Simulation summary

Formula & Symmetry & System & Functional & Remark & Atomic volume [Å3/atom] & measured \\
\hline
Na$_3$TeF & Pm$\bar{3}$m & biaxial ε$_∥$ = -2.4%, (001) plane & DFT-LDA & - & 18.4 & - \\
BaNiZnF$_6$ & P312 & - & DFT (PBEsol) & - & 15.1 & - \\
ZrPtCoZn & I$\bar{4}$m2 & - & hybrid DFT (HSE06) & - & 15.7 & - \\
Ir$_2$SnPb$_3$ & Pn$\bar{3}$m & - & PET-OMAD-S+D3(BJ) (machine-learned potential) & - & 22.5 & - \\
BaTaNbO6 & Cm & -0.75% uniaxial strain along [001] & PET-MAD-S 1.6+D3(BJ) (machine-learned potential) & - & 15.4 & - \\
GeSiC$_2$ & P$\bar{6}$m2 & [1$\bar{1}$00] axis strained uniaxially by +1.5% & GFN1-xTB (tight binding) & doubtful: it relaxed to a cell whose proportions differ from the given one's by over 8% & 18.4 & - \\
TaIr$_3$Al$_2$ & P4/mmm & - & hybrid DFT (HSE06) & - & 14.1 & - \\
K$_6$O$_2$S & P$\bar{3}$1m & - & DFT (PBEsol) & - & 30.0 & - \\
K$_3$NaN$_4$I$_2$ & Cm & - & DFT (PBEsol) & - & 26.4 & - \\
Ti$_3$Cu$_4$ & I4/mmm & [001] axis strained uniaxially by +0.5% & EAM (force field) & doubtful: it relaxed to a cell whose proportions differ from the given one's by over 8% & 14.4 & unstrained Ti3Cu4 (I4/mmm): volume 13.86 Å³/atom (diffraction) \\
Mn$_3$FeNi$_2$ & P4/mmm & - & DFT (PBEsol) & - & 11.4 & - \\
BaPdZnAs$_2$ & I$\bar{4}$m2 & - & rSCAN & - & 22.3 & - \\